ordered InOCl$_{0.5}$Br$_{0.5}$ in No. 25 by SevenNet-0+D3(BJ) (machine-learned potential) → V/N 21 Å3/atom
manganese iron chromium sulfide (MnFeCr$_{4}$S$_{8}$) in No. 216, -2% uniaxial strain along [110] by DFT-PBEsol (remark: not the ground state) → V/N 17 Å3/atom
ordered Zn$_{0.25}$Cd$_{0.25}$Hg$_{0.5}$S$_{0.5}$Te$_{0.5}$ in No. 156, -1% biaxial strain in the (0001) plane by PET-OMat-S (machine-learned potential) → V/N 29 Å3/atom
MoSTe in No. 160, +3% biaxial strain in the (0001) plane by PET-OMAD-S+D3(BJ) (machine-learned potential) → V/N 20 Å3/atom
scandium indium nitride (Sc$_{4}$In$_{3}$N$_{7}$) in No. 166, +1% biaxial strain in the (0001) plane by PET-OMAD-S (machine-learned potential) → V/N 12 Å3/atom
ordered Cs$_{0.5}$Rb$_{0.5}$ in No. 123, +1% biaxial strain in the (100) plane by PW91 → V/N 104 Å3/atom
In$_{5}$BN$_{6}$ in No. 146 by DFT-PBEsol → V/N 13 Å3/atom
Hf2V3N5 in R-3m by MACE-MPA-0 (machine-learned potential) → V/N 10 Å3/atom
In2GaSb3 in P3m1 by DFT-r2SCAN → V/N 33 Å3/atom
AlGaInScO$_{6}$ in No. 146, -1.5% biaxial strain in the (0001) plane by DFT-PBEsol → V/N 10 Å3/atom
ordered Sc$_{0.4}$Ga$_{0.4}$Al$_{0.2}$N in No. 160 by DFT-PBEsol → V/N 10 Å3/atom
potassium bromide (KBr) in No. 221 by DFT-PBE → V/N 33 Å3/atom; vs measured: KBr (Fm-3m): volume = 35.69 Å³/atom (diffraction)
Cu in Fm-3m by SCAN → V/N 11 Å3/atom; vs measured: volume = 11.81 Å³/atom (diffraction)
BaSrZr2O6 in P4/mmm, at 12 GPa by rigid-ion Morse (force field) → V/N 14 Å3/atom
intermetallic Ti$_{12}$In$_{2}$TlSn in No. 187 by PET-MAD-S 1.6 (machine-learned potential) → V/N 18 Å3/atom
Ru₄WNbTa₂ in P4mm, tetragonal, P = 2 GPa by DFT-PBEsol → V/N 15 Å3/atom
rutile tungsten dioxide, -2.4% biaxial strain in the (001) plane by DFT (LDA) → V/N 10 Å3/atom; vs measured: unstrained WO2 (P21/c): volume = 11.09 Å³/atom (diffraction)
theta-aluminum oxide, -2% uniaxial strain along [001] by DFT-PBE → V/N 10 Å3/atom; vs measured: unstrained Al2O3 (C2/m): volume = 9.37 Å³/atom (diffraction)
PbSnSi$_{2}$O$_{8}$ in No. 44 by DFT-r2SCAN → V/N 10 Å3/atom
ordered Cd$_{0.5}$Zn$_{0.5}$Te in No. 115 by PW91 → V/N 32 Å3/atom
rubidium cobalt fluoride (RbCoF$_{3}$) in No. 221 by PET-OMat-S (machine-learned potential) → V/N 15 Å3/atom
In7GaPSb7 in Cm by DFT-PBEsol → V/N 32 Å3/atom
NaPSeTe in No. 156, at 1.5 GPa by MACE-MPA-0 (machine-learned potential) → V/N 30 Å3/atom
Sn3Ge2Si in Cm by GFN1-xTB (tight binding) → V/N 28 Å3/atom